Calculated properties

1. rhombohedral CaMgO₂ (space group R3̄m, no. 166), ε_biax = -2.4% in the (0001) plane: r²SCAN+D3(BJ) volume 10.9 Å³ per atom
2. hexagonal HfSe (space group P6₃/mmc, no. 194): DFT-PBEsol volume 18.7 Å³ per atom
3. tetragonal Co₄Mn₃Ge (space group I4/mmm, no. 139): PET-OMat-S (machine-learned potential) volume 11.6 Å³ per atom
4. triclinic Cu₂TlCsBrCl₃ (space group P1, no. 1): DFT-PBEsol volume 30.9 Å³ per atom
5. VReS3Te (space group P3m1): rVV10 volume 19.2 Å³ per atom
6. tetragonal CrCo₂S₄ (space group P4̄2m, no. 111): BEEF-vdW (remark: doubtful: it relaxed to a cell whose proportions differ from the given one's by over 8%) volume 20.9 Å³ per atom
7. D022 NbAl3 (space group I4/mmm), -0.8% biaxial strain in the (110) plane: MACE-MPA-0 (machine-learned potential) volume 15.3 Å³ per atom
8. rhombohedral ordered Mg₀.₅Hg₀.₅O (space group R3̄m, no. 166), at 16 GPa: MACE-MPA-0 (machine-learned potential) volume 12.1 Å³ per atom
9. InSbS4 (space group I-4): PET-OMat-S (machine-learned potential) volume 31.0 Å³ per atom
10. hexagonal CaCsCO₃F (space group P6̄m2, no. 187): DFT-r2SCAN volume 16.2 Å³ per atom [expt.: CaCsCO3F (P-62m): volume 16.19 Å³/atom (293 K, diffraction)]
11. tetragonal ZnRu₄La₂Si₃ (space group P4̄m2, no. 115): PET-OMat-S (machine-learned potential) volume 17.9 Å³ per atom
12. full-Heusler SnRu₂Hf: r²SCAN+SOC volume 16.4 Å³ per atom
13. tetragonal CuH₄WNS₄ (space group I4̄, no. 82): rVV10 volume 16.0 Å³ per atom
14. trigonal Al₂Pt₂LaZn (space group P3̄m1, no. 164): DFT-HSE06 volume 19.0 Å³ per atom
15. tetragonal In₂CdS₄ (space group I4/m, no. 87): DFT-HSE06 volume 26.8 Å³ per atom [expt.: In2CdS4 (Fd-3m): volume 22.48 Å³/atom (diffraction)]
16. triclinic ZnMg₃Cd₂S₆ (space group P1, no. 1): DFT-HSE06 volume 23.1 Å³ per atom
17. rhombohedral PbCaAg₂Cl₆ (space group R3, no. 146): r²SCAN+rVV10 volume 26.3 Å³ per atom
18. monoclinic SnZnLi₂Se₂Te₂ (space group C2, no. 5): PBEsol+D3 volume 26.4 Å³ per atom
19. Ca2N2S (space group C2/c): DFT-PBEsol volume 16.8 Å³ per atom
20. orthorhombic ordered Mg₀.₇₅Cd₀.₂₅O (space group Pmmm, no. 47), uniaxial [100] strain of +0.75%: vdW-DF3-opt1 volume 10.5 Å³ per atom
21. Ti4WIr3 (space group I4/mmm): DFT-r2SCAN volume 15.0 Å³ per atom
22. orthorhombic Pb₃SeTe₂ (space group Immm, no. 71), ε_biax = +2% in the (001) plane: DFT-r2SCAN volume 33.9 Å³ per atom
23. hexagonal MoN (space group P6₃/mmc, no. 194), ε_biax = -1.2% in the (101̄0) plane: PET-OMAD-S (machine-learned potential) volume 9.7 Å³ per atom [expt.: unstrained MoN (P63mc): volume 10.01 Å³/atom (diffraction)]
24. tetragonal AlSc₂N₃ (space group I4/mmm, no. 139): DFT-PBEsol volume 10.3 Å³ per atom